First-principles data

In5Ga3Bi8 [C2/m] was studied in r2SCAN+SOC, where its volume equals 30 Å³ per atom.
Ca2GeF8 [C2/m] was studied in PET-MAD-S 1.6 (machine-learned potential), where its volume equals 13 Å³ per atom.
NbRuCoIr [F-43m] was studied in r2SCAN, where its volume equals 15 Å³ per atom.
Ti3Sb [Cmcm] was studied in PET-OMat-S (machine-learned potential), where its volume equals 18 Å³ per atom. When Ti3Sb (Pm-3n) is measured, the volume is 17.76 Å³/atom (diffraction).
Within PBEsol, PbLa2O4 [Fd-3m] is found to have a volume of 19 Å³ per atom.
Cs2K2CdAsP [R3m] was studied in HSE06, where its volume equals 43 Å³ per atom.
Within PBEsol, AuCuBr6 [R-3] (-2% (0001) biaxial strain) is found to have a volume of 26 Å³ per atom.
Ge5S2SeTe2 [I4mm] was studied in r2SCAN, where its volume equals 24 Å³ per atom.
Pb4ZnSe5 [R-3m] was studied in r2SCAN, where its volume equals 27 Å³ per atom.
Within PBEsol, Pb5CdS6 [P-3m1] (at p = 2 GPa) is found to have a volume of 24 Å³ per atom.
HgB2C8N8 [P-3m1] was studied in rev-vdW-DF2, where its volume equals 17 Å³ per atom.
Within r2SCAN, BaSr2CaS4 [Cmmm] is found to have a volume of 28 Å³ per atom.
Within r2SCAN+D3(BJ), β-O [R-3m] (remark: doubtful: two programs disagree under rVV10) is found to have a volume of 18 Å³ per atom.
Within PBEsol, AuZnAs [P4/nmm] is found to have a volume of 19 Å³ per atom.
Within PBEsol, Sr5B3O9F [Cm] is found to have a volume of 15 Å³ per atom. In the lab, Sr5B3O9F (Pnma) shows a volume of 13.86 Å³/atom (diffraction).
Within PET-OMAD-S+D3(BJ) (machine-learned potential), AgH4WNO4 [I-4] is found to have a volume of 12 Å³ per atom.
In3Te2S2 [C2/m] was studied in r2SCAN, where its volume equals 27 Å³ per atom.
Within PBEsol, Pt5Ni2 [I4/mmm] (+1% axial strain in the [110] direction) is found to have a volume of 14 Å³ per atom.
SnGe3Se2Te2 [R3m] was studied in r2SCAN+rVV10, where its volume equals 26 Å³ per atom.
K2FeFCl4 [P4/mmm] was studied in SevenNet-0 (machine-learned potential) (remark: not the ground state), where its volume equals 27 Å³ per atom.
Within MACE-MPA-0 (machine-learned potential), Sc2AsSb [R-3m] (P2/m order with 50% unlike pairs) is found to have a volume of 23 Å³ per atom.
CuMoSe3Te [Pm] was studied in rev-vdW-DF2, where its volume equals 22 Å³ per atom.
Within PBEsol, K4Au2PBi [Amm2] (+2% axial strain in the [100] direction) is found to have a volume of 32 Å³ per atom.
In3Ga3NP4As [P1] (+0.75% (010) biaxial strain) was studied in r2SCAN, where its volume equals 22 Å³ per atom.